First-principles data

r²SCAN gives PdNiF6 (R-3) (spins parallel) a maximum local spin moment of 1.698 μB.

SCAN gives MgV2O4 (I41/amd) a maximum local spin moment of 1.756 μB. Experiment gives it an ordered moment of 0.7 μB (for V, neutron diffraction).

HSE gives FeCu3C6N6 (P-31m) a maximum local spin moment of 0.929 μB.

HLE17 predicts that CrNi7 (P4/mmm) (remark: doubtful) has a maximum local spin moment of 3.447 μB.

rVV10+U gives C6H23N3NiO7Se (P-1) (on the lattice of C6H23N3NiO7S) a maximum local spin moment of 1.750 μB.

GGA-PBEsol gives CsScMnBr6 (P312) a maximum local spin moment of 4.377 μB.

HSE predicts that SrCu2SbF8 (P-1) has a maximum local spin moment of 0.440 μB.

GGA-PBEsol predicts that Co2Ni3 (Immm) (remark: doubtful) has a maximum local spin moment of 1.686 μB.

DFT-LDA gives IrAuF6 (R-3) a maximum local spin moment of 0.381 μB.

GGA-PBEsol gives Ca2NiN2 (I4/mmm) (+1.2% shear strain between [001] and [110]) (remark: doubtful: it relaxed to a cell whose proportions differ from the given one's by over 8%) a maximum local spin moment of 0.912 μB, a strain energy of 0.247 meV/atom and a shear component of the stress tensor of 0.442 GPa.

N12 gives Mn2CoAl (F-43m) (+1.5% biaxial strain in the (110) plane) (remark: doubtful) a maximum local spin moment of 2.191 μB, a strain energy of 6.189 meV/atom and an average in-plane normal stress (+ tensile, − compressive) of 5.976 GPa.

PBEsol+U predicts that ErAgTe2 (P-421m) (at 4 GPa) has a maximum local spin moment of 2.959 μB.